Simulation summary

SnSi₂ (I4̄m2, tetragonal), +1.6% (110) biaxial strain by r2SCAN -> (110) out-of-plane strain -1.292 %
RbLi₆BiO₆ (R3̄m, rhombohedral) by revPBE+D3(BJ) -> harmonic mean of the directional hole effective masses 1.741 m0
ordered W₀.₅Mo₀.₅Se₃ (P4/mmm, tetragonal) by r2SCAN -> atomic volume 29.7 Å³ per atom
fluorite-type magnesium hydride by PET-OMat-S (machine-learned potential) -> E − E_rutile 67.35 meV atom⁻¹
ordered W₀.₅Mo₀.₅S₂ (P6̄m2, hexagonal), +2.4% uniaxial strain parallel to [0001] by optB88-vdW -> ΔE vs. the undeformed cell 1.483 meV atom⁻¹, uniaxial stress σ (positive in tension) 0.989 GPa
AgCu₅Pb₂ (Amm2, orthorhombic) by SevenNet-l3i5 (machine-learned potential) -> atomic volume 16.9 Å³ per atom
ordered Ba₀.₅Sr₀.₅TiO₃ (Cm, monoclinic), [100], [010] shear strain component = +4.5% by WC -> calculated band gap Eg 1.87 eV; vs measured: Ba0.5Sr0.5TiO3 (alloy, Pm-3m): optical gap = 3.2 eV (film, spin-coated at 8000 rpm on Si(100), annealed 850 C, reflectance Tauc plot)
t-zirconium oxide by PBEsol -> atomic volume 11.1 Å³ per atom; vs measured: volume = 11.16 Å³/atom (diffraction)